First-principles data

[DFT-PBEsol] KLaNb₂O₆ (No. 121): atomic volume = 12.8 Å³/atom
[BLYP] Ag₂Ba₂SSe₄Zr (No. 8) (remark: doubtful: it includes the strain energy of another functional's geometry): E_form = -1.40 eV/atom
[revTPSS] NiOsSc₂ (No. 123) (remark: doubtful): D(E) averaged from about 0.2 eV below to about 0.2 eV above EF = 0.363 states/eV per atom
[EAM (force field)] Co4NiCu5 (Cm) (remark: without LO-TO splitting): highest Γ-point phonon frequency = 294 1/cm
[hybrid DFT (HSE06)] AgSbSe (No. 62), +1.6% [001] uniaxial strain: theoretical band gap = 0.68 eV
[DFT-PBEsol] ZnMoF6 (R-3): highest spin magnetic moment among all atomic sites = 1.655 μB
[DFT (LDA)] AgAu3Ge (C2/c): theoretical band gap = 0.00 eV
[HISS] Mn3Pt5 (P2/m), +0.5% biaxial strain in the (001) plane: D(E) averaged from about 0.4 eV below to about 0.4 eV above EF = 0.331 states/eV per atom, highest spin magnetic moment among all atomic sites = 4.412 μB
[hybrid DFT (HSE06)] InAlN2 (P3m1): theoretical band gap = 2.17 eV; vs observed: Al0.5In0.5N (alloy, wurtzite, P63mc): optical gap 2.56 eV (film, sputtered on sapphire, degenerate n-type 10^20-10^21 cm-3, Burstein-Moss shifted)
[B3PW91] BiO₃Sc (No. 9), -0.75% [001] uniaxial strain: theoretical band gap = 4.15 eV
[MVS] Au₂HgS₃SeSi (No. 8) (remark: doubtful): effective mass of electrons = 0.43 m₀
[WC] VRe (P21/m), +1.5% shear strain between [010] and [100]: D(E) averaged from about 0.2 eV below to about 0.2 eV above EF = 0.600 states/eV per atom, mean magnitude of the group velocity on the Fermi surface = 5.233 10⁵ m/s
[DFT (LDA)] Mn4NiIr3 (I4/mmm): net magnetic moment μ = 1.83 μB per atom
[DFT (r2SCAN)] Cu₄In₂ScTi (No. 107): D(E) averaged from about 0.4 eV below to about 0.4 eV above EF = 0.604 states/eV per atom, energy relative to the P4/mmm ordering with 100% unlike pairs = 142.6 meV/atom
[PET-OMat-S (machine-learned potential)] Ge₄IrNi₂ (No. 166): softest optical mode frequency at q = 0 (negative if unstable) = 66.48 1/cm
[PET-MAD-S 1.6 (machine-learned potential)] HgMg4SSe4 (R3m): shear modulus (VRH average) = 17.24 GPa, Young's modulus (Voigt–Reuss–Hill average) = 46.30 GPa, elastic stiffness constant C11 = 76.67 GPa, elastic stiffness constant C12 = 37.43 GPa, elastic stiffness constant C13 = 32.52 GPa, elastic stiffness constant C33 = 82.75 GPa
[r2SCAN+rVV10] Ge₃Sc₂Se₃Te₃ (No. 160), biaxially strained by +1.2% in the (0001) plane: atomic volume = 27.0 Å³/atom
[DFT (r2SCAN)] CoMn₃ (No. 194): E_form = 0.39 eV/atom
[r2SCAN-L] Cd₂LaNi (No. 63), +1.5% [010] uniaxial strain: D(E) averaged from about 0.2 eV below to about 0.2 eV above EF = 0.490 states/eV per atom
[DFT (r2SCAN)] AuS₃SnY (No. 63): lattice parameter along the a axis = 4.048 Å, cell length b = 14.15 Å, unit-cell edge length c = 10.20 Å, density = 5.693 g cm⁻³, mean NN distance = 2.519 Å
[DFT (r2SCAN)] I₄K₂Pb (No. 74): Debye temperature from elastic constants = 128.6 K
[DFT (r2SCAN)] SnZn5S3TeSe2 (Cm): theoretical min. direct gap = 1.373 eV
[HSE06+D3] HNaO (No. 129): atomic volume = 10.5 Å³/atom; vs observed: HNaO (P21/m): volume 10.98 Å³/atom (diffraction)
[DD-RSH-CAM] layered perovskite K₂O₇SrTa₂, -2% [110] uniaxial strain: theoretical min. direct gap = 5.747 eV
[hybrid DFT (HSE06)] RaSnH6 (R-3): B0 = 25 GPa
[hybrid DFT (HSE06)] CuScSe₂ (No. 156) (remark: doubtful: it includes the strain energy of another functional's geometry): E_form = -1.32 eV/atom
[HISS] Ti7Ni6 (R-3m), +0.75% biaxial strain in the (0001) plane: theoretical band gap = 0.00 eV
[DFT (r2SCAN)] ZnCdMnNbO6 (P1), spins alternating (001) planes: density = 6.195 g cm⁻³, mean NN distance = 1.948 Å
[PET-MAD-S 1.6+D3(BJ) (machine-learned potential)] Cd₄S₂SeTe (No. 5): shear modulus (VRH average) = 14.43 GPa, Young's modulus (Voigt–Reuss–Hill average) = 39.60 GPa, highest phonon frequency at q = 0 for the cell used in the calculation = 277.4 1/cm, energy per atom referenced to the P4̄m2 atomic arrangement = -3.609 meV/atom, νH = 0.373, aggregate compressional wave velocity VP = 3.645 km s⁻¹
[r2SCAN+D3(BJ)] SbScSeTe₂ (No. 160): density = 5.755 g cm⁻³, mean NN distance = 2.860 Å, lattice parameter along the a axis = 4.099 Å, ⟨d⟩ from the Sc site to its 6 NNs = 2.841 Å
[DFT-PBEsol] RhSi₂Zn (No. 129), uniaxial [010] strain of +4.5%, laterally clamped: theoretical band gap = 0.00 eV
[DFT-PBEsol] Co2PtCu (Pmmm): D(E) averaged from about 0.2 eV below to about 0.2 eV above EF = 1.096 states/eV per atom, mean magnitude of the group velocity on the Fermi surface = 2.628 10⁵ m/s, spin polarization near EF = -70.22 %, shear modulus (VRH average) = 101.2 GPa, Young's modulus (Voigt–Reuss–Hill average) = 263.7 GPa, highest spin magnetic moment among all atomic sites = 1.698 μB